With phonons at Γ and the response to a field (r2SCAN), we obtain for Ba<sub>2</sub>N<sub>2</sub>Zn (I4/mmm, no. 139) (temperature: 600, bands: hse06, carriers: holes, doping: 19) an AMSET input static dielectric constant ε<sub>0</sub> of 28.6 and an effective POP energy of 36 meV. Calculations on demicheleite-(I) (bismuth sulfoiodide) with r²SCAN yield a volume per atom of 32.8 Å^3/atom. Experiment gives it a volume of 29.62 Å³/atom (diffraction). Calculations on PdRhW (Imm2, no. 44) with anisotropic Eliashberg theory in r2SCAN yield a T<sub>c</sub> (anisotropic Eliashberg, r2SCAN) of 1.1 K. Calculations on the (001) surface plane of MoTa (Imma, no. 74) with r²SCAN yield an E<sub>surf</sub> of 2.90 J m⁻². Calculations on LaAsO (Cmcm) (gap: HSE06) with PBEsol, with independent particles yield a thickness for OD 3 at 193 nm of 57 nm, a film n at 193 nm of 1.79 and an optical constant k of the film at 193 nm of 1.87. With r2SCAN+rVV10, we obtain for the (103) surface plane of Bi<sub>2</sub>Hg<sub>2</sub>Tl (I4/mmm, no. 139) (remark: perhaps lowered by a distortion) an E<sub>surf</sub> of 0.37 J m⁻². With r2SCAN+rVV10, we obtain for Cu<sub>2</sub>Rb<sub>2</sub>SSe (P-6m2, no. 187) a bulk elastic modulus of 44 GPa. Calculations on LiSe<sub>2</sub>Ta (R-3m, no. 166) (temperature: 300, bands: hse06, carriers: holes, doping: 19) with strained cells' stresses (r2SCAN) yield a longitudinal modulus C<sub>L</sub> as entered in AMSET of 143 GPa. Calculations on MnO<sub>8</sub>Sr<sub>3</sub>V<sub>2</sub> (Pmc2<sub>1</sub>, no. 26) with r²SCAN yield a theoretical density of 5.19 g/cc, an energy relative to the most stable decomposition products of 44 meV per atom, a cohesive energy per atom of 5.76 eV per atom and an electronic DOS g(E<sub>F</sub>) of 0.16 per eV per atom. With r2SCAN+rVV10, we obtain for AsCdSb (I2<sub>1</sub>2<sub>1</sub>2<sub>1</sub>, no. 24) (temperature: 300) a κ<sub>L</sub> along the highest-κ direction at 300 K (r2SCAN, BTE) of 3.44 W/(m·K), a κ<sub>L</sub> (avg., isotopically pure, 300 K, r2SCAN-BTE) of 2.59 W/(m·K), a Γ<sub>4ph</sub>/Γ<sub>total</sub> of heat-carrying phonons at 300 K (r2SCAN, BTE) of 12.0 %, a phonon MFP at 50% of cumulative κ<sub>L</sub> at 300 K from the Boltzmann transport equation with r2SCAN of 64.5 nm, a κ<sub>lat</sub> along the a axis at 300 K from the phonon Boltzmann equation in r2SCAN of 1.82 W/(m·K) and a lattice contribution to the thermal conductivity along b at 300 K (Boltzmann transport, r2SCAN meta-GGA) of 2.49 W/(m·K). Calculations on Ag<sub>3</sub>Bi<sub>2</sub>NaNi<sub>4</sub>O<sub>24</sub>V<sub>6</sub> (I2<sub>1</sub>2<sub>1</sub>2<sub>1</sub>, no. 24) with Boltzmann equation in r2SCAN+U (remark: without scattering by spins) yield a κ<sub>L</sub>,max/κ<sub>L</sub>,min at 300 K from the r²SCAN+U phonon BTE of 1.06, a κ<sub>lat</sub> along the lowest-conductivity axis (T = 300 K, BTE, r²SCAN+U) of 1.04 W/(m·K) and a r2SCAN+U BTE lattice thermal conductivity κ<sub>lat</sub> at 300 K, averaged over x, y and z of 1.08 W/(m·K). Calculations on pyrite-type NiAs2 (Pa-3) (temperature: 600, bands: hse06) with Boltzmann transport at a constant relaxation time (r2SCAN's bands fitted to HSE06's, with spin-orbit coupling) yield a thermopower of the undoped material at 600 K of 49 μV/K. Calculations on reidite (zirconium silicate) (I4<sub>1</sub>/a, no. 88) with GGA-PBEsol yield a bulk elastic modulus of 243 GPa. Experimentally, ZrSiO4 (phase not stated) has a bulk modulus of 228 GPa. With HSE, we obtain for Li<sub>3</sub>O<sub>12</sub>Se<sub>2</sub>Y<sub>3</sub> (Ia-3d, no. 230) a calculated band-gap energy of 4.87 eV. With HSE, we obtain for InI<sub>3</sub> (indium(III) iodide) (C2/m, no. 12) a calculated band-gap energy of 2.47 eV. As measured, InI3 (P21/c) has an optical gap of 2.71 eV (from a Tauc plot for indirect transitions, at an unstated temperature, by diffuse reflectance, on a powder). Calculations on BCdKSe<sub>3</sub> (Cc, no. 9) with r2SCAN+rVV10 yield a volume per atom of 25.9 Å^3/atom. Calculations on tetragonal LuSc5Au6Sb8 (I-4) (temperature: 600, bands: hse06, carriers: electrons, doping: 19) with r2SCAN's bands fitted to HSE06's (with spin-orbit coupling) yield a HSE06+SOC band gap of the bands used of 0.78 eV. Calculations on Lu2O3 (Ia-3) (no spin) with r²SCAN yield a calculated smallest direct gap of 4.09 eV. In experiments on Lu2O3 (cubic, Ia-3), the band gap is 5.8 eV. With r²SCAN, we obtain for Ga<sub>2</sub>GeSc (P4/mmm, no. 123) a shear modulus of 31 GPa and a Young's modulus (Y) of 83 GPa. Calculations on O<sub>7</sub>Pt<sub>2</sub>Y<sub>2</sub> (Pnma, no. 62) with HSE yield a total magnetic moment per atom of 0.00 μ_B/atom. With phonons at Γ and the response to a field (r2SCAN), we obtain for Cu<sub>2</sub>S<sub>3</sub>SiTeZn (Cm, no. 8) an AMSET input static dielectric constant ε<sub>0</sub> of 10.2 and an effective POP energy of 34 meV. Calculations on C<sub>3</sub>Nb<sub>4</sub>S<sub>2</sub> (P-3m1, no. 164) with r2SCAN+rVV10 yield a shear modulus of 70 GPa and a Young's modulus (Y) of 173 GPa. Calculations on O<sub>38</sub>TiW<sub>18</sub> (C2, no. 5) with r2SCAN+U (remark: the magnetic order is undecided) yield a maximum magnetic moment on an individual atom of 1.03 Bohr magnetons, a volume magnetization μ<sub>0M</sub> of 0.63 T, an abs((N_↑ − N_↓)/(N_↑ + N_↓)) at E<sub>F</sub> of 100 % and an energy of the lowest non-ferromagnetic order relative to the ferromagnetic state of 3 meV per magnetic atom. Calculations on Ga<sub>5</sub>KP<sub>6</sub>Sn (R3m, no. 160) (temperature: 300) with HSE yield a maximum directional lattice thermal conductivity κ<sub>lat</sub> at T = 300 K (BTE with HSE06 force constants) of 18.35 W/(m·K), a directionally averaged lattice thermal conductivity κ<sub>L</sub> of the isotopically pure crystal at 300 K from the HSE06 phonon BTE of 13.96 W/(m·K), a fraction of the scattering of heat-carrying phonons arising from four-phonon (4ph) processes in an HSE06 Boltzmann transport calculation at 300 K of 13.4 %, a phonon mean free path at 50% cumulative lattice thermal conductivity at 300 K (BTE, HSE06) of 60.8 nm, a phonon thermal conductivity along a at 300 K from the BTE with HSE06 force constants of 18.35 W/(m·K) and a κ<sub>L</sub> along b at 300 K (BTE, HSE06) of 18.35 W/(m·K).